Simulation summary

At the HSE06 level, YTlSTe (R3m) shows an average volume per atom of 31 Å3/atom. According to r²SCAN, In6PSb4As (C2, #5) has an average volume per atom of 32 Å3/atom. According to AM05, SnCa3Se4 (P4/mmm, #123) has an average volume per atom of 26 Å3/atom. According to r²SCAN, tetragonal zircon VBiO4 (I4_1/amd, #141) has an average volume per atom of 14 Å3/atom. In experiments on it, the volume is 14.63 Å³/atom (diffraction). According to PBEsol, SnSi4C (Cm, #8) has an average volume per atom of 18 Å3/atom. According to r²SCAN, Rb2TeBr3Cl3 (Cm) has an average volume per atom of 33 Å3/atom. According to PET-OMat-S (machine-learned potential), In4P3As (P3m1, #156) has an average volume per atom of 27 Å3/atom. According to PBEsol, Al2BaGe2 (I4/mmm, #139) has an average volume per atom of 23 Å3/atom. As measured, it has a volume of 23.56 Å³/atom (diffraction). According to HSE06, Al3GaBAs5 (R3m, #160) has an average volume per atom of 21 Å3/atom. At the HSE06 level, CsRb2AgF4 (Imm2) shows an average volume per atom of 23 Å3/atom. At the PBEsol level, PdAuYLa (F-43m, #216) shows an average volume per atom of 23 Å3/atom. At the LDA level, MgAl (Cmcm) shows an average volume per atom of 19 Å3/atom. At the r²SCAN level, BeGeAs2 (I-42d, #122) shows an average volume per atom of 20 Å3/atom. At the PET-OMat-S (machine-learned potential) level, In3Ni2Co (P4/mmm, #123) shows an average volume per atom of 16 Å3/atom. At the BLYP level, SnSSe (I41md) (+0.5% uniaxial strain along [110]) shows an average volume per atom of 29 Å3/atom. According to PBEsol, TiCs2F4Cl2 (C2/m, #12) (+1.6% biaxial strain in the (001) plane) has an average volume per atom of 27 Å3/atom.